compound & symmetry & case & experimental value & method & remark & result \\
\hline
AlCuAg2Te4 & I-4, no. 82 & - & - & PET-MAD-S 1.6 (machine-learned potential) & - & incompressibility 48 GPa \\
Al3In2NSb4 & R3m, no. 160 & - & - & DFT-r2SCAN & - & average volume per atom 27.7 Å³ per atom \\
ZnBeSeTe & Pmm2, no. 25 & biaxial ε_∥ = -3%, (010) plane & - & DFT-PBEsol & - & lowest ω_opt(Γ) (< 0 if imaginary) 78.94 cm^-1 \\
GaNiInF6 & P312, no. 149 & - & - & DFT-HSE06 & - & Hill-averaged shear modulus G_H 14.27 GPa; E_Hill 38.10 GPa; highest spin moment of any atom 1.801 μ_B; Poisson's ratio (Hill) 0.335; longitudinal acoustic velocity (polycrystalline average) 3.764 km s⁻¹; polycrystalline transverse sound velocity 1.876 km s⁻¹ \\
TiSiGe & Amm2, no. 38 & biaxial ε_∥ = +1.5%, (010) plane & - & r²SCAN+SOC & - & electronic density of states near the Fermi level (within about 0.2 eV) 0.252 states/eV per atom \\
AuEu & Cmcm, no. 63 & biaxial ε_∥ = -0.8%, (001) plane & - & DFT-r2SCAN & - & average volume per atom 26.8 Å³ per atom \\
Mo2Ir3Co3 & P-6m2 & - & - & PET-OMat-S (machine-learned potential) & - & C44 126.0 GPa; Poisson's ratio (Hill) 0.274; longitudinal acoustic velocity (polycrystalline average) 5.615 km s⁻¹; polycrystalline transverse sound velocity 3.135 km s⁻¹; Debye temperature from elastic constants 438.5 K \\
Sn2TiWSe8 & C2/m, no. 12 & biaxial ε_∥ = -0.5%, (001) plane & - & HLE17 & doubtful: the average over energy may be far from the value at the Fermi level itself, and can even change the other way & electronic density of states near the Fermi level (within about 0.4 eV) 0.507 states/eV per atom \\
CaSeF & C2/m, no. 12 & - & - & PBEsol+D3 & - & enthalpy of formation -2.45 eV/atom \\
LiBaP & P63/mmc, no. 194 & - & - & DFT-HSE06 & doubtful: it includes the strain energy of another functional's geometry & enthalpy of formation -1.04 eV/atom \\
Ir3Ag2Co2 & Cm, no. 8 & biaxial ε_∥ = -0.8%, (001) plane & - & DFT-r2SCAN & - & total magnetic moment per atom 0.80 μ_B/atom \\
CuAgIrCo & Pmm2, no. 25 & - & - & SevenNet-0 (machine-learned potential) & - & Hill-averaged shear modulus G_H 36.16 GPa; E_Hill 100.9 GPa; Poisson's ratio (Hill) 0.395; longitudinal acoustic velocity (polycrystalline average) 4.057 km s⁻¹; polycrystalline transverse sound velocity 1.690 km s⁻¹; Debye temperature from elastic constants 237.0 K \\
C3S2 & Cmce & - & - & DFT-r2SCAN & doubtful: it includes the strain energy of another functional's geometry & enthalpy of formation 0.55 eV/atom \\
IrCr3 & Immm, no. 71 & - & IrCr3 (Pm-3n): volume = 12.71 Å³/atom (diffraction) & MACE-MPA-0 (machine-learned potential) & - & average volume per atom 12.5 Å³ per atom \\
Ir2Rh3Ag & P3m1 & on the lattice of Ir2Co3Ag & - & DFT-PBEsol & - & ⟨d_NN⟩ 2.587 angstrom; average of the 12 shortest interatomic distances from the Rh site 2.623 angstrom \\
ReMoSe4 & - & freestanding sheet & - & rev-vdW-DF2 & - & electronic density of states near the Fermi level (within about 0.2 eV) 0.444 states/eV per atom \\